Computed values

Within HSE06, beta-magnesium silver antimonide (#129) is found to have a formation enthalpy of -0.28 eV atom⁻¹.

tetragonal SrPdCuGe2 (#119) (at a pressure of 4 GPa) was studied in HSE06, where its density of states N(E) averaged over approximately EF ± 0.2 eV equals 0.345 states/eV per atom.

ZrAuGe2 (P4/mmm) was studied in PET-MAD-S 1.6 (machine-learned potential), where its cell volume per atom equals 17.8 Å³/atom.

orthorhombic Zr4PdAg (#65) was studied in EAM (force field) (remark: doubtful: it relaxed to a cell whose proportions differ from the given one's by over 8%), where its arithmetic mean of the Voigt and Reuss shear moduli equals 25.44 GPa, its polycrystalline Young's modulus (Hill) equals 71.33 GPa, its VRH Poisson's ratio equals 0.402, its longitudinal sound velocity vl (polycrystalline) equals 4.529 km s⁻¹, its isotropic aggregate VS equals 1.833 km s⁻¹ and its Debye temperature from elastic constants equals 223.4 K.

cubic Mg3NiO4 (#221) (+3% [110] uniaxial strain, lateral dimensions fixed) was studied in HSE06, where its mean nearest-neighbor separation equals 2.095 Å, its shortest bond length from Mg to its first coordination sphere equals 2.095 Å and its d_max from Mg to its first coordination shell equals 2.127 Å.

NiAg3 (Pm-3m) was studied in HSE06, where its lowest zone-centre optic mode frequency (negative when imaginary) equals 110.3 cm^-1.

Within PET-OMAD-S (machine-learned potential), tetragonal KNa3Pt2H4 (#115) is found to have a lowest zone-centre optic mode frequency (negative when imaginary) of 56.12 cm^-1.

Within HSE12s, tetragonal SnPb5C2 (#82) is found to have a cell volume per atom of 27.1 Å³/atom.

In the lab, YVO4 (I41/amd) shows a Young's modulus of 133 GPa, a C11 of 244.5 GPa (zircon, 300 K, ultrasonic), a C12 of 48.9 GPa, a C13 of 81.2 GPa and a C33 of 313.7 GPa (zircon, 300 K, ultrasonic). YVO4 (I41/amd) was studied in r2SCAN, where its arithmetic mean of the Voigt and Reuss shear moduli equals 53.34 GPa, its polycrystalline Young's modulus (Hill) equals 142.1 GPa, its second-order elastic constant C11 equals 254.7 GPa, its second-order elastic constant C12 equals 50.66 GPa, its second-order elastic constant C13 equals 88.79 GPa and its second-order elastic constant C33 equals 318.9 GPa.

Within HSE06, SrAuLiSi2 (I-4m2) is found to have a second-order elastic constant C33 of 137.1 GPa, a second-order elastic constant C44 of 57.74 GPa, a VRH Poisson's ratio of 0.206, a longitudinal sound velocity vl (polycrystalline) of 4.758 km s⁻¹, an isotropic aggregate VS of 2.894 km s⁻¹ and a Debye temperature from elastic constants of 354.2 K.

Measurements on unstrained FeGe (hexagonal kagome (CoSn type), P6/mmm) find a band gap of 0 eV (metallic, no gap). Within r2SCAN, B35 iron monogermanide (biaxial ε∥ = -1.5%, (10-10) plane) is found to have a theoretical band gap of 0.00 eV.

tetragonal Ba4Se3Te (#139) (uniaxial [110] strain of +1%) was studied in r²SCAN+D3(BJ), where its theoretical band gap equals 2.20 eV.